compound & space group & system & method & remark & result & experimental value \\
\hline
AuCu3O2 & R-3m & - & MACE-MPA-0 (machine-learned potential) & - & energy of formation -0.38 eV/atom & - \\
BaPb3S2Se2 & R-3m & - & PET-OMAD-S (machine-learned potential) & - & volume 28.7 Å³/atom & - \\
D023 Al3Hf & - & (110) plane strained biaxially by +2% & r2SCAN & - & lattice constant a 4.000 Å; lattice constant c 17.40 Å; density 6.191 g/cm³; mean distance to the nearest neighbour 2.792 Å; shortest distance from Al to its first shell of neighbours 2.791 Å; longest distance from Al to its first shell of neighbours 3.025 Å & unstrained Al3Hf (I4/mmm): density 6.31 g/cm³ (X-ray); unstrained Al3Hf (TiAl3 type (DO22), I4/mmm): a = 3.89 Å (high-temperature form) \\
FeMnNiPt & Pmmm & -3% axial strain in the [100] direction & PBE & - & lattice constant a 3.549 Å; lattice constant b 3.843 Å; lattice constant c 3.840 Å; density 11.56 g/cm³; mean distance to the nearest neighbour 2.614 Å; shortest distance from Fe to its first shell of neighbours 2.614 Å & - \\
Al2HfO6Sr & P4/mmm & - & MACE-MPA-0 (machine-learned potential) & - & energy of formation -3.05 eV/atom & - \\
AlCu2GaO4 & P-3m1 & - & PBE & doubtful & hole mass (harmonic mean over directions) 4.118 m_e & - \\
Pt3Cd & Pm-3m & - & PBE & - & volume 16.5 Å³/atom & - \\
Al3B3N5Sb & Cm & - & PBEsol & - & density of states within about 0.4 eV of the Fermi level 0.122 states/eV per atom & - \\
CaF4Mg & Cmc21 & - & PET-OMat-S+D3(BJ) (machine-learned potential) & - & volume 12.6 Å³/atom & - \\
elpasolite Cs2F6NaY & Fm-3m & - & PBE & - & density 4.208 g/cm³; mean distance to the nearest neighbour 2.425 Å; lattice constant a 9.190 Å; mean distance from the Y site to its 6 nearest neighbours 2.192 Å & a = 9.057 Å (powder X-ray diffraction) \\
NaS & Fm-3m & at a pressure of 6 GPa & r2SCAN & - & density 2.383 g/cm³; mean distance to the nearest neighbour 2.677 Å; shortest distance from Na to another atom 2.677 Å & NaS (α, Na2O2 type, P-62m) at ambient pressure: density 2.01 g/cm³ \\
CoRuSi6Ti & Imm2 & - & PBEsol & - & density of states within about 0.2 eV of the Fermi level 0.257 states/eV per atom & - \\
La4O4SSe & P2/m & (001) plane strained biaxially by +2.4% & PBEsol & - & volume 20.2 Å³/atom & - \\
ordered Ge2.5Si0.5N4 & I-4 & - & MACE-MPA-0 (machine-learned potential) & without LO-TO splitting & top optical phonon 831 cm-1 & - \\
As4BGa3 & P-43m & - & RPBE & - & shear modulus (Hill average) 48.12 GPa; Young's modulus (Hill average) 116.5 GPa; elastic constant C11 115.1 GPa; elastic constant C12 42.84 GPa; elastic constant C44 58.30 GPa & - \\
C3Hf8N3 & C2/m & ordering with C2/m symmetry, 33% of pairs unlike & MS2 & doubtful: it includes the strain energy of another functional's geometry & energy of formation -1.22 eV/atom & - \\
γ′-Co4N & - & - & PBE & - & lowest optical phonon at the zone centre (negative if imaginary) 102.3 cm⁻¹ & - \\
InAl3P4 & P3m1 & +2% biaxial strain in the (11-20) plane & PBE & - & volume 22.8 Å³/atom & - \\
MoN2Ti & P63/mmc & (0001) plane strained biaxially by -1% & revPBE & - & density of states within about 0.2 eV of the Fermi level 0.580 states/eV per atom & - \\
O4SiZr & F-43m & - & PBEsol & - & Poisson's ratio (Hill average) 0.411; longitudinal speed of sound in a polycrystal 7.887 km/s; transverse speed of sound in a polycrystal 3.062 km/s; elastic Debye temperature 361.3 K & O4SiZr (I41/amd): Debye temperature 718 K (single crystal, from elastic constants, mean sound speed from measured single-crystal elastic constants); O4SiZr (phase not stated): Poisson's ratio 0.25 (298 K); O4SiZr (zircon, metamict): longitudinal speed of sound 8.308 km/s (single crystal, 298 K, metamict (radiation-damaged), Hill average from single-crystal elastic constants, ultrasonic pulse), transverse speed of sound 4.479 km/s (single crystal, 298 K, metamict (radiation-damaged), Hill average from single-crystal elastic constants, ultrasonic pulse) \\
VNbC2 & P-6m2 & -1.5% biaxial strain in the (0001) plane & PBE & - & net moment 0.16 μB/atom & - \\
4H-Ge & - & - & optB88-vdW & - & volume 24.2 Å³/atom & Ge (Fd-3m): volume 22.63 Å³/atom (298 K, diffraction) \\
Mn3Sn2V3 & Pm & at a pressure of 2.5 GPa & PBEsol & - & lattice constant a 5.278 Å; lattice constant b 4.241 Å; lattice constant c 5.372 Å; density 8.368 g/cm³; mean distance to the nearest neighbour 2.412 Å; shortest distance from V to its first shell of neighbours 2.260 Å & - \\
AlMnO6Sc2 & P4/mmm & at a pressure of 8 GPa & r2SCAN & - & density of states within about 0.2 eV of the Fermi level 0.255 states/eV per atom; spin polarisation near the Fermi level -34.11 %; largest spin moment on one atom 2.479 μB & - \\